First-principles data

Task: estimate the perturbation theory (r2SCAN) result for Sr6GeN2Se (Pmn21) (temperature: 600, bands: hse06, carriers: holes, doping: 19).
Answer: electronic permittivity, as AMSET was given it 8.7

Q: What does TASK give for Sr3AgHBrF3 (#59)?
A: The computed excess of the least direct gap over the band gap in TASK is 0.00 eV.

Q: What does r2SCAN+rVV10 give for the (113) surface of La4Bi2O3 (#134)?
A: The surface energy is 0.78 J/m2.

Task: estimate the r2SCAN result for the (001) surface of HgGe2O5 (#15).
Answer: surface energy 0.79 J/m2

Q: What does HSE06 give for Pb2TiGeO6 (#225)?
A: The energy of formation is -1.84 eV/atom.

Q: What does HSE06 give for delafossite CuScO2 (#166) (temperature: 300)?
A: The lattice thermal conductivity along c at 300 K by the Boltzmann equation in HSE06 is 45.74 W/(m K).

Q: What does HSE06 give for ZrTiIr2Sb2 (#115)?
A: The computed band gap is 1.76 eV.

Task: estimate the r2SCAN result for Ir2Pt3P10 (#7).
Answer: density 9.12 g/cm³, energy above competing phases 9 meV/atom and cohesive energy 5.14 eV/atom

Task: estimate the HSE06 result for Cd3Si6As8 (#212).
Answer: computed band gap 1.86 eV

Q: What does r2SCAN give for Li2Lu2CO2 (#166)?
A: The bulk modulus is 125 GPa.

Q: What does r2SCAN give for the (101) surface of SrTa2O6 (#62)?
A: The surface energy is 1.09 J/m2.

Q: What does r2SCAN+rVV10 give for Ag6PbBr8 (#225)?
A: The net moment is 0.00 μB/atom.

Q: What does r2SCAN give for the (201) surface of Hf2Mo2C3 (#12)?
A: The surface energy is 2.34 J/m2.

Q: What does HSE06 give for HgCd3As2I3 (#61)?
A: The computed least direct gap is 1.99 eV, the computed band gap with spin-orbit coupling is 1.96 eV, the density is 6.08 g/cm³ and the energy above competing phases is 8 meV/atom.

Q: What does r2SCAN give for the (01-12) surface of Ti2V5C4N3 (#166)?
A: The work function is 4.03 eV.

Q: What does r2SCAN give for LuPO4 (P6222) (remark: without LO-TO splitting)?
A: The top optical phonon is 1143 cm-1.
Experimentally, LuPO4 (I41/amd) has a highest zone-centre phonon of 1069 cm⁻¹ (single crystal, polarized micro-Raman at room temperature).

Task: estimate the r2SCAN+U+rVV10 result for Cu2SiO3 (#59).
Answer: energy of formation -1.63 eV/atom

Q: What does Boltzmann equation in r2SCAN+U give for Ag2TiO3 (#173)?
A: The share of the lattice thermal conductivity that is tunnelling between modes at 300 K by the Boltzmann equation in r2SCAN+U is 24.78 %, the ratio of the best direction's lattice thermal conductivity to the worst's at 300 K by the Boltzmann equation in r2SCAN+U is 1.08, the lattice thermal conductivity in its worst direction at 300 K by the Boltzmann equation in r2SCAN+U is 1.88 W/(m K), the mean width of the phonons, as a share of their frequency, at 300 K by the Boltzmann equation in r2SCAN+U is 3.48 % and the mean lattice thermal conductivity in r2SCAN+U at 300 K is 1.98 W/(m K).

Task: estimate the r2SCAN result for NaMoF4 (P21/c).
Answer: volume 13.6 Å³/atom

Q: What does Boltzmann transport at a constant relaxation time (r2SCAN's bands fitted to HSE06's, with spin-orbit coupling) give for ThZr6Ni7In3PbBi3 (R3) (temperature: 900, bands: hse06)?
A: The Seebeck coefficient without doping at 900 K is -174 μV/K.

Q: What does r2SCAN give for KOsAs (#129)?
A: The density is 5.64 g/cm³ and the cohesive energy is 4.15 eV/atom.

Q: What does r2SCAN give for KAuO2 (Pmmm) (temperature: 300)?
A: The lattice thermal conductivity in its best direction at 300 K by the Boltzmann equation in r2SCAN is 29.37 W/(m K), the mean lattice thermal conductivity with one isotope of each element at 300 K by the Boltzmann equation in r2SCAN is 11.47 W/(m K), the share of the heat-carrying phonons' scattering that is by four-phonon collisions at 300 K by the Boltzmann equation in r2SCAN is 16.1 %, the free path beyond which half of the heat is carried at 300 K by the Boltzmann equation in r2SCAN is 18.8 nm, the lattice thermal conductivity along a at 300 K by the Boltzmann equation in r2SCAN is 2.13 W/(m K) and the lattice thermal conductivity along b at 300 K by the Boltzmann equation in r2SCAN is 2.76 W/(m K).

Task: estimate the r2SCAN result for the (102) surface of NdPdSb2 (P4/nmm).
Answer: work function 4.08 eV

Task: estimate the r2SCAN+D4 result for GaSiSe (#166).
Answer: volume 23.2 Å³/atom